Computed values

r2SCAN+rVV10 predicts that triclinic Ag24FeP7Te32 in P1 has an average volume per atom of 28.9 Å³/atom.
DFT-HSE06 predicts that rhombohedral ZnGa2GeO6 in R3 has a theoretical direct gap Eg^dir of 4.40 eV.
DFT-r2SCAN predicts that the (102) surface of AgCuSe2 in P42/ncm (remark: may be polar) has a specific surface energy of 0.23 J/m^2.
DFT-HSE06 gives monoclinic Ga6S7 in P2_1/m a theoretical direct gap Eg^dir of 0.63 eV and a theoretical fundamental gap including spin–orbit effects of 0.63 eV.
DFT-r2SCAN predicts that cubic palladium monosilicide in P2_13 has an average volume per atom of 14.2 Å³/atom. As measured, PdSi (Pnma) has a volume of 14.51 Å³/atom (diffraction).
r2SCAN+rVV10, against HSE06's band edges predicts that the point defect Cl_i in tetragonal AgIn2AsS2 in I-4m2 has a donor ionization energy of 0.21 eV, an acceptor ionisation energy (EA − EV) of 0.59 eV and a deepest defect transition level, from the nearer of the VBM and CBM of 0.21 eV.
DFT-r2SCAN predicts that a (100) slab of monoclinic La2WO4(TeO3)2 in C2/c (remark: on (100), next to La and O) has an energy barrier for H2 dissociation from the molecularly adsorbed state (r²SCAN) of 1.07 eV, a kinetic barrier to dissociative adsorption of H2 gas with the r2SCAN meta-GGA of 0.974 eV and a r2SCAN TS energy for H2 dissociation relative to the gas-phase molecule and clean surface of 0.97 eV.
DFT-r2SCAN predicts that monoclinic YBi15O24 in Pm has an electronic dielectric permittivity εel (r2SCAN meta-GGA) of 5.66.
DFT-HSE06 gives rhombohedral TlAgO2 in R-3m (remark: or more) a smallest HSE06-calculated vertical energy difference between the electron band and the next band near the CB edge of 3 eV.
RPBE predicts that a (103) slab of tetragonal CeCo2As2 in I4/mmm has an energy of nitrogen adsorption with the revised Perdew–Burke–Ernzerhof (RPBE) functional of 0.36 eV.
DFT-r2SCAN gives tetragonal Zn2SiTe4 in I-4 an E_f of -0.35 eV atom⁻¹.
DFT-r2SCAN gives a (010) slab of orthorhombic Mg2VN3 in Cmc2_1 a specific surface energy of 1.71 J/m^2.